First-principles data

Q: What does the study of doping limits (r²SCAN, against HSE06's band edges) give for O₈SnSr₆ (space group Fm3̄m, No. 225)?
A: The n-type doping limit below the conduction band minimum is -0.01 eV, the p-type doping limit above the VBM is 1.50 eV and the lower of the two doping limits, each measured into the gap from its band edge is -0.01 eV.

Q: What does hybrid DFT (HSE06) give for KLuTe₂ (space group R3̄m, No. 166)?
A: The calculated E_gap is 2.0 eV.

Task: estimate the r²SCAN+rVV10 result for FeScSi (space group Pnma, No. 62).
Answer: atomic volume 15 Å³/atom

Task: estimate the r²SCAN+D4 result for OSeTh (space group P4/nmm, No. 129).
Answer: atomic volume 19 Å³/atom
Experiment gives OSeTh (P4/nmm) a volume of 19.10 Å³/atom (diffraction).